DFT results

We ran HSE on cubic CdS (F-43m, cubic) and found that its calculated min. direct gap is 2.10 eV, its D_calc is 4.70 g/cm³ and its energy relative to competing phases is -429 meV per atom. Experiment gives it a band gap of 2.4 eV (sphalerite) and a density of 4.835 g/cm³ (hawleyite, X-ray density).
We ran r²SCAN on K2PoF6 (P-31m) and found that its D_calc is 3.81 g/cm³, its energy relative to competing phases is 56 meV per atom and its cohesive energy per atom is 3.71 eV atom⁻¹.
We ran GGA-PBE on Y4ScGe3 (P-31m) and found that its current spin polarisation (positive for majority spin) is 0.0 %.
When LaN (Cmcm, orthorhombic) is calculated with r²SCAN, the V/N is 19.7 Å³/atom. Experimentally, LaN (Fm-3m) has a volume of 18.30 Å³/atom (diffraction).
We ran r²SCAN on Ho9Ti6TaO28 (R-3m, rhombohedral) and found that its ε_∞ is 5.06, its lowest optical phonon frequency ω_opt(Γ) is -76 1/cm and its highest zone-centre phonon wavenumber with the longitudinal-optical (LO) correction is 836 1/cm.
When CaCu4Zn (P-6m2, hexagonal) is calculated with r²SCAN, the current spin polarisation (positive for majority spin) is 0.0 %, the minimum directional plasma frequency is 5.43 eV, the maximum directional plasma frequency ω_p,max is 8.43 eV, the ρλ is 10.3 10⁻¹⁶ Ω m², the ρ × λ (best axis) is 6.4 10⁻¹⁶ Ω m² and the resistivity–mean free path product along the least favorable axis is 14.9 10⁻¹⁶ Ω m².
When double perovskite Ba2ScNbO6 is calculated with r²SCAN, the D_calc is 6.04 g/cm³, the energy relative to competing phases is -88 meV per atom and the cohesive energy per atom is 6.58 eV atom⁻¹.
We ran r²SCAN on SrPtP (I41md, tetragonal) and found that its D_calc is 8.11 g/cm³, its cohesive energy per atom is 4.85 eV atom⁻¹ and its DOS at the Fermi level is 0.375 per eV per atom.
We ran DFT-LDA on Ba2Sc2Pb2O (I4/mmm, tetragonal) and found that its E_form is -1.40 eV atom⁻¹.
When AlSiS4 (I-4, tetragonal) is calculated with r²SCAN, the total magnetic moment per atom is 0.17 μB/atom.
We ran r²SCAN on Na2AuPb (F-43m, cubic) and found that its E_form is -0.29 eV atom⁻¹.
When MgRh2Si2 (I4/mmm, tetragonal) is calculated with GGA-PBE, the E_form is -0.72 eV atom⁻¹.
When RbN3 (C2/m, monoclinic) is calculated with r²SCAN, the E_form is -0.17 eV atom⁻¹. In experiments on RbN3 (I4/mcm), the formation enthalpy is -0.29 kJ/mol.
When Mg6HgCd2 (P-62m, hexagonal) is calculated with GGA-PBEsol, the phonon-limited electrical resistivity at 300 K in the lowest-resistivity direction is 9.18 μΩ-cm, the ρ_max/ρ_min over crystal directions is 1.11, the ρ_ph(77 K) from Ziman's resistivity formula is 1.80 μΩ-cm, the phonon-limited (1/ρ)(dρ/dT) at T = 300 K is 0.36 % per K, the τ_Drude(300 K) is 15.3 fs and the unscreened plasma energy ħω_p calculated with the PBEsol functional is 5.71 eV.
When Tl2BaTe2 (P-3m1, trigonal) is calculated with r2SCAN+rVV10, the E_form is -1.00 eV atom⁻¹.
When Lu2ZrO2I4 (P3m1, trigonal) is calculated with r²SCAN, the CBM effective mass is 1.36 mₑ.